First-principles data

Calculations on wurtzite indium nitride (P6_3mc, No. 186) with revPBE+D3 yield a formation energy of 0.07 eV atom⁻¹. Measurements on it find a formation enthalpy of -21 kJ/mol, or -0.109 eV/atom (wurtzite, 298 K).
With r2SCANh, we obtain for YVO4 (I41/amd) (on the r2SCAN structure) a computed band gap of 4.20 eV. In the lab, it shows a band gap of 3.5 eV.
Calculations on tongbaite (chrome carbide) with PBE+D3 yield an isotropic modulus of rigidity of 184 GPa, an orientation-averaged Young's modulus of 467 GPa, an aggregate Poisson's ratio of 0.271, a single-crystal elastic constant C11 of 521 GPa, a single-crystal elastic constant C12 of 233 GPa and a single-crystal elastic constant C13 of 242 GPa. As measured, Cr3C2 (Pnma) has a shear modulus of 182 GPa (polycrystal, ultrasonic interferometry), a Young's modulus of 372.65 GPa (293 K) and a Poisson's ratio of 0.22 (orthorhombic).
Calculations on CaIrO3 (calcium iridate) (Cmcm, No. 63) with HSE06+D3 yield an a of 3.141 Å, a cell parameter along the b axis of 9.718 Å and a lattice parameter c of 7.181 Å. Experimentally, CaIrO3 (Cmcm) has a = 3.147, b = 9.866, c = 7.302 Å (diffraction, on the paper's own axes).
Calculations on alpha-bismuth oxide (P2_1/c, No. 14) with HSEsol yield a V/N of 16.2 Å³ per atom. When it is measured, the volume is 16.51 Å³/atom (diffraction).
Calculations on BaAl4Se7 (Pc, No. 7) with LDA yield a V/N of 24.9 Å³ per atom. Experimentally, it has a volume of 25.32 Å³/atom (93 K, diffraction).
Calculations on cubic indium oxide with PBE+D3 yield an a of 10.228 Å. Measurements on it find a = 10.121 Å (cubic bixbyite, single crystal, melt-grown).
Calculations on Tl3PS4 (thallium tetrathiophosphate) (Pnma, No. 62) with r²SCAN yield an a of 8.907 Å, a cell parameter along the b axis of 10.946 Å and a lattice parameter c of 9.104 Å. In experiments on Tl3PS4 (Pnma), a = 8.733, b = 10.849, c = 8.959 Å (diffraction, on the paper's own axes).
With revPBE+D3, we obtain for fcc Ir (Fm-3m) a magnetic moment per atom of 0.00 μB per atom.
With B3LYP, we obtain for K3B6O10Cl (KBOC) (R3m, No. 160) a V/N of 13.4 Å³ per atom. Experimentally, it has a volume of 12.99 Å³/atom (296 K, diffraction).
With vdW-DF3-opt2, we obtain for C15 RbBi2 a V/N of 36.4 Å³ per atom.
Calculations on B1 lithium fluoride with PBE+D3 yield a formation energy of -3.03 eV atom⁻¹. In the lab, LiF (Fm-3m) shows a formation enthalpy of -616 kJ/mol (298 K).